DFT results

Zn2GeP2Cl2 (C2, #5), 2D slab, 1 layer | MACE-MPA-0+D3(BJ) (machine-learned potential) (remark: doubtful: it relaxed to a cell whose proportions differ from the given one's by over 8%) | ΔE_f -0.2 eV atom⁻¹
body-centered tetragonal In(100), 16.8 Å film | DFT (r2SCAN) | calculated energy gap 0.0 eV [measured: bulk In (I4/mmm): band gap 0 eV (a metal, no gap)]